Computed values

Compound, Symmetry, Case, Method, Remark, Result, measured
LaPtSbO₆, "P312, no. 149", +0.8% biaxial strain in the (0001) plane, MACE-MPA-0 (machine-learned potential), -, strain-induced change in total energy 1.186 meV per atom; mean in-plane stress σ_∥ (positive = tensile) 1.665 GPa, -
CsLi₂BiBr₆, "R3̄, no. 148", -1% biaxial strain in the (10-10) plane, GGA-PBEsol, -, strain-induced change in total energy 0.566 meV per atom; mean in-plane stress σ_∥ (positive = tensile) -0.258 GPa, -
WPt5, P-62m, -, EAM (force field), -, shear modulus (VRH average) 42.49 GPa; Young's modulus (Voigt–Reuss–Hill average) 120.0 GPa; C11 313.7 GPa; C12 216.6 GPa; C13 167.5 GPa; C33 328.9 GPa, -
Na₂BeS₂, "Ibam, no. 72", -, GGA-PBEsol, -, static k value 9, -
Au₂AgSn₂, "P3̄m1, no. 164", on the lattice of Pd2AgSn2, HSE06 hybrid DFT, -, theoretical bandgap 0.0 eV, -
Sc₂AlN₃, "Pmmm, no. 47", -, PET-OMat-S (machine-learned potential), -, lowest q = 0 optical phonon frequency ν_opt (minus sign if imaginary) 21.63 cm-1, -
hafnon (hafnium silicate), -, +2% biaxial strain in the (100) plane, r2SCAN meta-GGA, -, lattice parameter c 6.091 angstrom; D_calc 6.744 g cm⁻³; mean nearest-neighbour distance 1.714 angstrom; smallest first-neighbour distance of silicon 1.635 angstrom; distance from silicon to the furthest atom in its first coordination sphere 1.638 angstrom; lattice strain perpendicular to the (100) planes -0.988 %, "unstrained HfSiO4 (zircon type (hafnon), I41/amd): c = 5.964 Å (synthetic), density = 6.97 g/cm³ (synthetic)"
Zr₂SSeTe₂, "P3m1, no. 156", -0.8% uniaxial strain along [11-20], optB88-vdW, -, theoretical bandgap 0.0 eV, -
NbPd, "P4/mmm, no. 123", -, AM05+SOC, -, DOS within ~0.2 eV of E_F 0.775 states/eV per atom, -
TiZrIn, "I4mm, no. 107", -, N12, -, DOS within ~0.2 eV of E_F 0.783 states/eV per atom; avg. Fermi velocity v_F 2.929 10⁵ m/s, -
CrSi₂ (chromium disilicide), "P4/mmm, no. 123", -, GGA-PBEsol, not the ground state, C12 113.2 GPa; C13 125.1 GPa; C33 272.7 GPa; C44 117.7 GPa; largest local spin magnetic moment μ_spin 1.390 μB; polycrystalline Poisson's ratio ν (Hill average) 0.275, CrSi2 (P6222): Poisson's ratio = 0.16 (single crystal)
Cs4AgI3, Cmmm, at 8 GPa, MACE-MPA-0 (machine-learned potential), -, cell volume per atom 39 Å3/atom, -